DFT results

We ran r²SCAN on CoAu2SnIn (P3m1) (ferromagnetic (0001) sheets with alternating magnetization) and found that its calculated VBM–CBM gap is 0.00 eV. We ran GW (G0W0 from r2SCAN) on Hg2Be3Se3Te2 (Cm) and found that its calculated minimum direct band gap is 1.544 eV. We ran GAM on KIrSe2 (P-3m1) (using the KIrS2 cell parameters) and found that its Hill shear modulus is 42.01 GPa, its Young's modulus (Voigt–Reuss–Hill average) is 111.1 GPa, its C11 is 170.5 GPa, its C12 is 91.65 GPa and its C13 is 72.63 GPa. When epsilon-InSe (P-6m2) (+1.2% uniaxial strain along [11-20]) is calculated with HSE06+D3, the calculated VBM–CBM gap is 1.13 eV. In experiments on unstrained InSe (P-6m2), the band gap is 1.31 eV (4 K, near-band-edge photoluminescence peak).